{"compound": "Sr2CuO2F2", "space_group": "I4/mmm", "method": "r²SCAN", "volume [Å³/atom]": 14.3}
{"compound": "K2NaInBr4", "space_group": "P2/m", "method": "rev-vdW-DF2", "remark": "doubtful", "hole mass (harmonic mean over directions) [m_e]": 1.200}
{"compound": "NaAg4I5", "space_group": "I4/mmm", "method": "PBEsol+D3(BJ)", "energy of formation [eV/atom]": -0.71}
{"compound": "SbAlF6", "space_group": "R-3", "method": "GGA-PBEsol", "shear modulus (Hill average) [GPa]": 22.50, "Young's modulus (Hill average) [GPa]": 45.25, "elastic constant C11 [GPa]": 40.67, "elastic constant C12 [GPa]": -16.19, "elastic constant C13 [GPa]": 14.42}
{"compound": "Co3Al2Si", "space_group": "P4/mmm", "method": "HSE", "volume [Å³/atom]": 11.1}
{"compound": "CdAlInS4", "space_group": "I-4", "method": "WC", "remark": "doubtful: it includes the strain energy of another functional's geometry", "energy of mixing from CdIn2S4 and CdAl2S4 in the I4/m structure [meV/atom]": 3.232}
{"compound": "strontium tungsten oxide", "space_group": "P2/c", "method": "r²SCANh", "calculated band gap [eV]": 4.55}
{"compound": "CdZn2Se3", "space_group": "P3m1", "method": "Stillinger-Weber (force field)", "lowest optical phonon at the zone centre (negative if imaginary) [cm⁻¹]": 59.33}
{"compound": "MgZn2Te3", "space_group": "P-4m2", "method": "PET-OMAD-S (machine-learned potential)", "volume [Å³/atom]": 29.7}
{"compound": "LaOsSi3", "space_group": "I4mm", "method": "GGA-PBEsol", "lowest optical phonon at the zone centre (negative if imaginary) [cm⁻¹]": 121.5}
{"compound": "In3AlAs4", "space_group": "P3m1", "system": "+0.75% biaxial strain in the (0001) plane", "method": "r²SCAN+D3(BJ)-ATM", "calculated band gap [eV]": 0.59}
{"compound": "TiCu2Al3", "space_group": "Pm", "method": "optPBE-vdW", "volume [Å³/atom]": 14.7}
{"compound": "Nb2VCuAu", "space_group": "I4mm", "method": "GGA-PBEsol", "remark": "doubtful: it relaxed to a cell whose proportions differ from the given one's by over 8%", "volume [Å³/atom]": 15.3}
{"compound": "Sn2HfTe6", "space_group": "C2/m", "system": "on the lattice of Sn2TiTe6", "method": "r²SCAN+rVV10", "remark": "without LO-TO splitting", "top optical phonon [cm-1]": 179}
{"compound": "ScSn", "space_group": "Cmcm", "method": "GGA-PBEsol", "phonon-limited resistivity at 300 K [μΩ cm]": 25.2}
{"compound": "Y6In2GaP3", "space_group": "C2/m", "method": "r²SCAN", "density of states within about 0.4 eV of the Fermi level [states/eV per atom]": 0.439, "shear modulus (Hill average) [GPa]": 37.63, "Young's modulus (Hill average) [GPa]": 94.76, "highest zone-centre vibration of the computed cell [cm⁻¹]": 308.6, "energy of mixing from Y2InP and Y2GaP in the R-3m structure [meV/atom]": 11.17, "Poisson's ratio (Hill average)": 0.259}
{"compound": "CuPb2As3", "space_group": "Cc", "system": "+1.5% biaxial strain in the (010) plane", "method": "GGA-PBEsol", "density of states within about 0.4 eV of the Fermi level [states/eV per atom]": 0.271, "energy relative to the unstrained cell [meV/atom]": 3.505, "mean in-plane stress, positive in tension [GPa]": 1.286}
{"compound": "Ni4Al3Ge", "space_group": "Im-3m", "method": "PET-OMat-S (machine-learned potential)", "shear modulus (Hill average) [GPa]": 57.84, "Young's modulus (Hill average) [GPa]": 154.5, "highest zone-centre vibration of the computed cell [cm⁻¹]": 340.6, "energy of mixing from NiAl and NiGe in the Pm-3m structure [meV/atom]": -5.815, "Poisson's ratio (Hill average)": 0.336, "longitudinal speed of sound in a polycrystal [km/s]": 5.924}
{"compound": "In2PAs", "space_group": "P3m1", "method": "PET-OMat-S (machine-learned potential)", "remark": "without LO-TO splitting", "top optical phonon [cm-1]": 304}
{"compound": "cobaltic fluoride", "space_group": "R-3c", "method": "MACE-MPA-0 (machine-learned potential)", "volume [Å³/atom]": 13.4, "experimental value": "volume = 12.09 Å³/atom (diffraction)"}
{"compound": "ScAuS2", "space_group": "P3m1", "method": "r²SCAN", "energy relative to the R-3m structure [meV/atom]": 160.3}
{"compound": "Re3Se4Te2", "space_group": "P-3m1", "method": "PBEsol+SOC", "remark": "doubtful", "largest spin moment on one atom [μB]": 0.686}
{"compound": "TaRuFe4", "space_group": "F-43m", "method": "HSE", "remark": "doubtful", "volume [Å³/atom]": 13.5}
{"compound": "RbBeSb", "space_group": "P-6m2", "method": "HSE", "volume [Å³/atom]": 29.7}